Computed values

WC-type VN; DFT-PBEsol; bulk modulus K: 362 GPa; vs experiment: VN (Fm-3m): bulk modulus = 267.7 GPa (film, from elastic constants measured by line-focus acoustic microscopy)
MoPt4 (space group I4/m), (100) surface, 6.2 Å film; DFT-r2SCAN; mean NN distance: 2.639 Å; vertical distance between the film's topmost and bottommost nuclei: 5.242 Å; separation of the closest pair of atoms: 2.612 Å
L12 CrPt$_3$, Al replacing Cr, sublattice concentration 1/8; DFT-PBEsol; ΔE$_{sub}$: -1.7 eV
HfTi$_4$Al$_2$C$_3$ (space group R$\bar{3}$m), neutral Al-site vacancy, 40-atom supercell; DFT-r2SCAN; average DOS within approximately ±0.4 eV of the Fermi level: 0.383 states/eV per atom